Computed values

- AuAl (space group P63/mmc), at the lattice parameters of AuSn: r2SCAN in-plane ρ0 × λ (⊥ c) 9.868 10⁻¹⁶ Ω m², ρ × λ parallel to the c axis 9.364 10⁻¹⁶ Ω m²
- SrInF6 (space group Fm-3m): HSE06 enthalpy of formation -2.55 eV/atom
- Cd2Mg3ZnO6 (space group P1): HSE06 frequency of the lowest Γ-point optical mode (negative values denote imaginary frequencies) 80.44 1/cm
- RbNaH2 (space group Amm2): LDA V/N 18.4 Å3/atom
- PdAg5 (space group Cmmm), +1.6% biaxial strain in the (100) plane: HSE06 V/N 17.4 Å3/atom
- Ag2ZnPbTe4 (space group I-42m), pressure: 1 GPa: MACE-MPA-0 (machine-learned potential) V/N 33.0 Å3/atom
- tantalum pentoxide (Ta2O5) (space group Pmmn), under biaxial strain of +4.5% in the (001) plane: PBEsol V/N 14.9 Å3/atom; vs lab value: unstrained Ta2O5 (Pmmm): volume = 12.73 Å³/atom (diffraction)
- AuAlS2 (space group Ibam): DD-PBE0 computed minimum direct band gap 2.521 eV
- InAlN2 (space group P3m1), pressure: 4 GPa: HSE06 computed band gap 2.17 eV; vs lab value: Al0.5In0.5N (alloy, wurtzite, P63mc): optical gap = 2.56 eV (film, sputtered on sapphire, degenerate n-type 10^20-10^21 cm-3, Burstein-Moss shifted)
- BaLaZn2Si2 (space group P-3m1): AM05 V/N 23.8 Å3/atom
- SrCuO6I (space group P312), under uniaxial strain of -0.75% in the [1-100] direction: PBEsol maximum site-projected spin moment 0.918 Bohr magnetons, energy relative to the unstrained structure 0.313 meV atom⁻¹, uniaxial stress σ (positive in tension) -0.982 GPa
- Fe3AlNi2 (space group P3m1): PET-OMat-S (machine-learned potential) enthalpy of formation -0.04 eV/atom
- orthorhombic tridymite (silica) (space group C2221), under biaxial strain of -0.5% in the (001) plane: r2SCAN V/N 14.7 Å3/atom; vs lab value: unstrained SiO2 (C2221): volume = 15.08 Å³/atom (diffraction)
- TaTiGe2Si2 (space group Amm2): PET-MAD-S 1.6 (machine-learned potential) enthalpy of formation -0.24 eV/atom
- K2TeS2 (space group Cmc21), at the lattice parameters of Rb2TeS2: PBEsol frequency of the lowest Γ-point optical mode (negative values denote imaginary frequencies) 49.33 1/cm
- Hf2TiIr9 (space group P-3m1): PET-OMAD-S (machine-learned potential) enthalpy of formation -0.75 eV/atom
- Cs2RbAsF6 (space group Fm-3m): r2SCAN V/N 21.0 Å3/atom
- MgZn3S2Se2 (space group Pm): r2SCAN εs 8.6
- MnPtNi2N (space group P4/mmm): PBEsol K0 241 GPa
- TiNb4 (space group R-3m): r2SCAN (remark: without LO-TO splitting) highest optical phonon frequency at Γ 209 1/cm
- Ti2TaMoSi4 (space group Pmm2): WC DOS near EF (about ±0.2 eV) 0.504 states/eV per atom
- YGaH6 (space group R-3m): PET-MAD-S 1.6 (machine-learned potential) V/N 8.2 Å3/atom
- CdZnSeTe (space group I212121), pressure: 2 GPa: r2SCAN (remark: without LO-TO splitting) highest optical phonon frequency at Γ 209 1/cm
- MgAg2SiSe4 (space group I-42m): r2SCAN enthalpy of formation -0.60 eV/atom
- CaMgIn (space group P4/nmm): MS-PBEl DOS near EF (about ±0.2 eV) 0.471 states/eV per atom
- Be6S5O (space group P31m): SevenNet-l3i5 (machine-learned potential) V/N 13.2 Å3/atom
- CuHg2InSe4 (space group I-4), under biaxial strain of +0.5% in the (001) plane: SevenNet-0 (machine-learned potential) energy relative to the unstrained structure 0.161 meV atom⁻¹, average in-plane stress (tensile positive) 0.184 GPa
- ZnPt2In (space group Pmm2), under biaxial strain of +1% in the (010) plane, other dimensions fixed: PBEsol frequency of the lowest Γ-point optical mode (negative values denote imaginary frequencies) 49.05 1/cm
- calcium indate (CaIn2O4) (space group Fd-3m), under biaxial strain of -1.2% in the (001) plane: SevenNet-0 (machine-learned potential) (remark: without LO-TO splitting) highest optical phonon frequency at Γ 557 1/cm
- scandium aluminate (ScAlO3) (space group Pmc21): r2SCAN+rVV10 enthalpy of formation -3.53 eV/atom
- BaAl2O4 (space group C2), -2.4% uniaxial strain along [001]: r2SCAN (remark: doubtful) energy relative to the unstrained structure 5.324 meV atom⁻¹, uniaxial stress σ (positive in tension) -4.048 GPa
- TiCo2Ga (space group Fm-3m), under biaxial strain of +1.5% in the (001) plane: r2SCAN V/N 12.3 Å3/atom; vs lab value: unstrained TiCo2Ga (Fm-3m): volume = 12.50 Å³/atom (diffraction)